## Ba7SiO4(BO3)3Br (space group P63mc)
r2SCAN+rVV10 results
volume: 16 Å³/atom
observed: volume = 16.14 Å³/atom (296 K, diffraction)

## AlV2O6F·2H2O (space group C2/m)
r2SCAN+rVV10 results
volume: 10 Å³/atom

## Hf$_{2}$CeN$_{4}$ (space group Cmcm)
r2SCAN results
volume: 13 Å³/atom

## ZrCeSr$_{2}$O$_{6}$ (space group R3)
r2SCAN results
volume: 16 Å³/atom